Simulation summary

compound & symmetry & functional & remark & result & measured \\
\hline
B27-TiB & - & r²SCAN & - & volume 11 Å³/atom & volume 10.67 Å³/atom (diffraction) \\
cubic EuHg & Pm-3m, #221 & r²SCAN & - & mean net atomic charge of Eu from Bader analysis 1.22 e; mean net atomic charge of Hg from Bader analysis -1.22 e & - \\
LiAc2RuO6 & P21/c & r²SCAN & - & mean net atomic charge of Li from Bader analysis 0.90 e; mean net atomic charge of Ac from Bader analysis 2.29 e; mean net atomic charge of Ru from Bader analysis 2.05 e; mean net atomic charge of O from Bader analysis -1.26 e & - \\
monoclinic CuAu3Al & C2/m, #12 & r²SCAN & - & Cu 3d partial density of states at the Fermi level per eV per Cu atom 0.12; Au 5d partial density of states at the Fermi level per eV per Au atom 0.082; Al 3p partial density of states at the Fermi level per eV per Al atom 0.43 & - \\
orthorhombic FrK4I5 & Immm, #71 & r²SCAN+rVV10 & - & nearest-neighbour bond length d(K–I) 3.47 Å; nearest-neighbour bond length d(Fr–I) 3.63 Å & - \\
trigonal LiBaPd2Ge2 & P-3m1, #164 & r²SCAN & - & heat of formation -0.7 eV/atom & - \\
triclinic TlCdFe2Br8 & P1, #1 & r²SCAN+U+rVV10 shifted to the HSE06 gap & - & n(0) 2.02; ε_inf 4.07; refractive index n (λ = 589 nm) 2.15; birefringence Δn at long wavelengths 0.069; birefringence Δn at 589 nm 0.085; direct absorption onset at α = 1 μm⁻¹ 1.91 eV & - \\
CaIn3 & P63/mmc & r²SCAN & - & calculated density 6.16 g/cm3 & - \\
trigonal Cs2CeCl6 & P-3m1, #164 & r²SCAN+rVV10 & - & Cs 5p orbital occupancy per atom 6.0; occupied Cs 5p band center relative to the valence band maximum -5.70 eV; Ce 5d orbital occupancy per atom 2.0; Ce 4f orbital occupancy per atom 1.0; occupied Ce 4f band center relative to the valence band maximum -0.65 eV; Cl 3p orbital occupancy per atom 5.5 & - \\
hexagonal Zr3Rh2In3 & P-62m, #189 & r²SCAN & - & zz component of the In electric-field-gradient tensor in its principal axis system -10.2 ×10²¹ V/m²; EFG asymmetry (In) 0.58; unsigned quadrupole coupling constant (QCC) of In 191 MHz; highest In NQR frequency 31.0 MHz & - \\
tetragonal Mg30MnFeO32 & P4/mmm, #123 & r²SCAN+U & - & fully spin-polarised energy range at the top of the valence band 0.98 eV; CBM offset between the two spin channels 0.03 eV & - \\
Cu12Al3Si & P4/mmm & r²SCAN & metallic, and in good metals electrons carry most of the heat & Pugh's ratio B/G 2.71; longitudinal elastic wave velocity (v_l) 5.53 km s⁻¹; transverse sound velocity 2.75 km s⁻¹; average elastic wave velocity v_m 3.09 km s⁻¹; Debye temperature θ_D 402 K; amorphous limit of the lattice thermal conductivity 1.2 W/(m K) & - \\